When ordered MgSe0.75Te0.25 (Cm, #8) (+1% axial strain along [010] at fixed cross-section) is calculated with mBJ, the theoretical direct gap Eg,dir is 3.251 eV.

When AlInO3 (R3m, #160) (+1.5% axial strain along [11-20] at fixed cross-section) is calculated with r2SCAN meta-GGA, the theoretical direct gap Eg,dir is 3.003 eV.

When W2BaO6 (C2/m, #12) is calculated with HSE06 hybrid DFT, the theoretical direct gap Eg,dir is 2.596 eV.

We ran SG4 on SnAg2F6 (P-31m, #162) (lattice fixed to that of Na2SnF6) and found that its theoretical direct gap Eg,dir is 1.037 eV.

We ran GW (G0W0 from HSE06) on BiLiSSe (R3m, #160) and found that its theoretical direct gap Eg,dir is 2.003 eV.

We ran HSE06 hybrid DFT on ordered Sc0.75Al0.25N (I4/mmm, #139) ((001) biaxial strain, ε = +1%) and found that its theoretical direct gap Eg,dir is 1.407 eV, its energy difference ΔE with respect to the unstrained lattice is 2.661 meV atom⁻¹ and its average in-plane stress (σxx + σyy)/2 (tensile > 0) is 4.099 GPa.

We ran r2SCAN meta-GGA on Al6P5As (P-4m2, #115) (uniaxially strained by -1.6% along [001]) and found that its theoretical direct gap Eg,dir is 1.729 eV.

We ran WC on RbLuO2 (P63/mmc) and found that its theoretical direct gap Eg,dir is 3.357 eV.

We ran HSE06 hybrid DFT on Cd2MgAsClI2 (Pm, #6) (lattice fixed to that of MgZn2AsClI2) and found that its theoretical direct gap Eg,dir is 1.645 eV.

In the lab, unstrained BeSe (zincblende, F-43m) shows a smallest direct gap of 5.5 eV (direct gap at zone centre). When zincblende beryllium selenide (F-43m, #216) ((111)-plane biaxial strain: +2.4%, cell clamped out of plane) is calculated with HSE06 hybrid DFT, the theoretical direct gap Eg,dir is 4.988 eV, the energy difference ΔE with respect to the unstrained lattice is 11.84 meV atom⁻¹ and the average in-plane stress (σxx + σyy)/2 (tensile > 0) is 4.493 GPa.

When PtS2 (platinum disulfide) (R-3m, #166) ((0001) biaxial strain, ε = -3.6%) is calculated with HSE06+D3(BJ), the theoretical direct gap Eg,dir is 1.971 eV.

When ordered Ba0.5Sr0.25Ca0.25O (P2/m, #10) is calculated with DD-r2SCANH, the theoretical direct gap Eg,dir is 4.856 eV.

Experimentally, unstrained CdS (P63mc) has a band gap of 2.4 eV (295 K). We ran DFT-LDA on wurtzite cadmium sulfide (P6_3mc, #186) (uniaxially strained by +1% along [11-20]) and found that its theoretical direct gap Eg,dir is 0.829 eV.

When LiKO (F-43m, #216) (lattice fixed to that of LiAgO) is calculated with HSE06 hybrid DFT, the theoretical direct gap Eg,dir is 5.641 eV.

When InZn3ScO6 (R3m, #160) is calculated with HSE12s+SOC, the theoretical direct gap Eg,dir is 3.436 eV.

When ilmenite-type ZnGeO3 (R-3) (+3% biaxial strain in the (11-20) plane, other dimensions held) is calculated with r2SCAN meta-GGA, the theoretical direct gap Eg,dir is 2.836 eV.

We ran rSCAN on ordered SrS0.5Se0.5 (R3m, #160) and found that its theoretical direct gap Eg,dir is 3.188 eV.

We ran HSE06 hybrid DFT on KTaAs2 (I-42d) and found that its theoretical direct gap Eg,dir is 1.087 eV.

We ran HSE06+D3(BJ) on Mo2S2SeTe (Cm) and found that its theoretical direct gap Eg,dir is 1.768 eV, its orientationally averaged effective hole mass (harmonic average) is 0.712 m_0, its Voigt–Reuss–Hill shear modulus is 54.81 GPa, its polycrystalline Young's modulus (Hill) is 130.6 GPa and its Hill-averaged Poisson ratio is 0.191.

As measured, LaZnAsO (tetragonal ZrCuSiAs-type, P4/nmm) has a band gap of 1.5 eV (quoted from earlier work). We ran r2SCAN meta-GGA on LaZnAsO (R-3m) and found that its theoretical direct gap Eg,dir is 1.252 eV.

We ran r2SCAN meta-GGA on ordered CsKCdTe1.5Se0.5 (C2, #5) and found that its theoretical direct gap Eg,dir is 1.189 eV.

We ran N12 on TaAuO3 (R-3c, #167) (lattice fixed to that of AgTaO3) and found that its theoretical direct gap Eg,dir is 1.398 eV.

We ran r2SCAN meta-GGA on ordered Cd0.5Zn0.5Se0.75Te0.25 (Pm, #6) (+2.25% [001]/[010] shear strain) and found that its theoretical direct gap Eg,dir is 1.203 eV.

When Au2RbPSe4 (I222, #23) is calculated with HSE06 hybrid DFT, the theoretical direct gap Eg,dir is 2.282 eV.